First-principles data

* monoclinic HfB in #11: HSE06 calculated bandgap 0.00 eV [lab value: HfB (cubic, Fm-3m): band gap 0 eV (a metal, no gap)]
* rhombohedral LiCsS in #166: PBEsol calculated direct gap Eg,dir 1.286 eV
* CsGaNH in P3m1: PET-OMat-S (machine-learned potential) (remark: without LO-TO splitting) highest-frequency Γ mode without LO–TO splitting 1584 cm-1
* Mo4Al3 in P6/mmm, on the lattice of Nb4Al3: PBEsol (remark: doubtful: the average over energy may be far from the value at the Fermi level itself, and can even change the other way) DOS within ~0.2 eV of EF 0.711 states/eV per atom
* PdNi2Tl in P4/mmm: HSE03 calculated bandgap 0.00 eV
* rhombohedral AlZn₃ScO₆ in #160: PBEsol (remark: doubtful) lattice thermal conductivity parallel to c (300 K) 8.723 W/m·K
* tetragonal SiTiN₂O in #107: r2SCAN+rVV10 (remark: doubtful) me* 1.04 mₑ
* Y2Se3 in C2/m, -1.5% biaxial strain in the (001) plane: r2SCAN average volume per atom 28.4 Å³ per atom
* PtIn2 in I4/mcm: PBEsol density 11.69 g/cc, nearest-neighbor distance averaged over all atoms 2.811 Å, unit cell dimension a 6.620 Å, c 5.505 Å, ⟨d⟩ from the Pt site to its 10 NNs 2.823 Å [lab value: PtIn2 (damiaoite, Fm-3m): density 10.94 g/cm³ (given as specific gravity)]
* rhombohedral AuNi₄ in #166: HSEsol (remark: doubtful: the cell isn't fully relaxed) magnetic moment per atom 0.71 μB per atom
* orthorhombic CdPt₃O₆ in #65: r2SCAN average volume per atom 11.7 Å³ per atom
* cubic AlLiK₂H₆ in #225, +1.6% biaxial strain in the (001) plane: PBEsol strain energy Es 1.075 meV per atom, mean in-plane stress σ∥ (positive = tensile) 0.911 GPa
* trigonal Sc₂LaNS₂ in #164: MACE-MPA-0 (machine-learned potential) elastic stiffness constant C44 75.77 GPa, polycrystalline Poisson's ratio ν (Hill average) 0.244, aggregate compressional wave velocity VP 6.059 km/s, transverse elastic wave velocity in the polycrystal 3.527 km/s, θD from the mean sound velocity 447.3 K
* Mg4STe3 in R3m: PBEsol static dielectric constant κ 8.1
* WTa2 in P-1: EAM (force field) lowest Γ-point phonon frequency excluding acoustic modes (imaginary reported as negative) 78.60 cm-1
* hexagonal Gd₂O₃ in #164, -2.4% biaxial strain in the (10-10) plane: PET-OMat-S (machine-learned potential) average volume per atom 14.3 Å³ per atom [lab value: unstrained Gd2O3 (Ia-3): volume 15.80 Å³/atom (293 K, diffraction)]